Simulation summary

## Li₄NiSn₄O₁₂ (lithium nickel tin oxide) (space group Pc, #7)
HSE results
theoretical minimum direct band gap: 2.92 eV

## ordered In₀.₅Al₀.₅P (space group Pmn2₁, #31)
derived from a search for surface states (r2SCAN) results
remark: may differ on a face or cut of like energy
semi-local surface gap normalised to the bulk value, E_g,surf/E_g,bulk: 82 %

## Mo3B4 (space group Immm)
r²SCAN results
theoretical E_gap: 0.00 eV

## AgCuBeSiTe₄ (space group Pc, #7)
HSE06+D3 results
theoretical minimum direct band gap: 2.00 eV
theoretical SOC-corrected band gap: 1.48 eV
ρ: 5.92 g cm⁻³
energy relative to competing phases: 3 meV per atom

## Ta₆W₇InSb₂ (tantalum tungsten indium antimonide) (space group P4/mmm, #123)
r²SCAN results
atomic volume: 18.6 A^3/atom

## Ca2As2O7 (space group P-1), (100) surface
r²SCAN results
γ_surf: 0.51 J/m²

## MnP-type nickel monosilicide (space group Pnma, #62)
r2SCAN with the RPA's correction results
mean formation energy of a set of vacancies (RPA-corrected): 1.34 eV

## ZnInGaP4H4 (space group P-421m)
HSE results
p-type Fermi surface complexity factor calculated with the HSE06 hybrid functional: 5.5
m_h* in the lightest direction (HSE06): 0.49 m_e
smallest HSE06 direct gap between the top two valence bands near the band edge: 0.04 eV
assured p-type complexity factor at the HSE06 level: 5.5
assured valence-band density of states effective mass at the HSE06 level: 2.26 m_e

## Dy₂CF₂ (space group P4/nmm, #129)
r2SCAN+rVV10 results
shear modulus: 66 GPa
Young's modulus (Y): 167 GPa

## LiHfPd (space group I4mm)
r²SCAN results
ρ: 9.09 g cm⁻³
energy relative to competing phases: 40 meV per atom
atomization energy per atom: 4.49 eV atom⁻¹
Fermi-level density of states: 0.40 per eV per atom

## GeSi₅ (space group C2, #5)
r2SCAN+rVV10 results
ρ: 2.66 g cm⁻³
energy relative to competing phases: 84 meV per atom
atomization energy per atom: 4.61 eV atom⁻¹

## CaLaAlSiN₄ (space group I4̄, #82)
an estimate of Ce³⁺'s light (PBEsol ΔSCF and a learned potential's force constants) results
estimated Stokes shift of the Ce³⁺ emission: 0.18 eV
est. emission FWHM per band (Ce³⁺ doublet, 300 K): 172 meV